Computed values

Compound  Space group  System  Theory  Remark  Volume [Å³ per atom]  measured
Zn7S5SeTe  #160  -  DFT-r2SCAN  -  18  -
ZnRb2S2  #72  -  DFT-PBEsol  -  28  -
Ru6WTa5  #71  -  DFT-HSE06  -  15  -
TaZrHfTiSe8  #8  under 4 GPa  r²SCAN+D3(BJ)  -  22  -
ordered Hg0.5Zn0.5S0.5Se0.5  #160  -  DFT-r2SCAN  -  24  -
ZnRu4Ti3  #166  -  DFT-HSE06  -  14  -
AlCo2YCa  #44  -  DFT-HSE06  doubtful: it relaxed to a cell whose proportions differ from the given one's by over 8%  19  -
Ni4Fe  #87  -  MACE-MPA-0 (machine-learned potential)  -  11  -
SnCs2Cl3Br  #107  -  WC  -  37  -
BiIn5Ag2Ni2  #156  +1.5% biaxial strain parallel to (0001)  DFT-HSE06  -  21  -
marcasite-type nickel diarsenide  -  +2.25% biaxial strain parallel to (001)  DFT-r2SCAN  -  17  unstrained NiAs2 (Pnnm): volume 16.29 Å³/atom (diffraction)
Nb6ON5  #139  -  DFT-r2SCAN  -  13  -
NiCo2Si2  #160  -  PET-OMat-S (machine-learned potential)  -  11  -
ordered Ga0.5Al0.5Se0.875S0.125  #156  under 4.5 GPa  rVV10  -  23  -
Ga4In3BSb8  #156  +1.2% [11-20] uniaxial strain  DFT-r2SCAN  -  30  -
SnCuNi2  #225  -  optB88-vdW  -  14  volume 13.05 Å³/atom (diffraction)
AlCdCuS3  #8  -  DFT-r2SCAN  -  20  -
ordered Al0.5In1.5Ga2N3Sb  #6  -  PET-OMAD-S (machine-learned potential)  -  16  -
ordered TaNiAl0.5In0.5  #115  -  DFT-r2SCAN  -  17  -
V2TiBaO8  #164  -  DFT-r2SCAN  -  16  -
ZnCdMgSe3  #186  under 1.5 GPa  PET-OMat-S (machine-learned potential)  -  26  -
Ta2Se3  #11  -  DFT-r2SCAN  -  20  -
Sn2InCo4Sb  #139  -  DFT-PBEsol  -  17  -
copper germanium sulphide (Cu2GeS3)  #8  atomic ordering with Cm symmetry  DFT-r2SCAN  -  19  -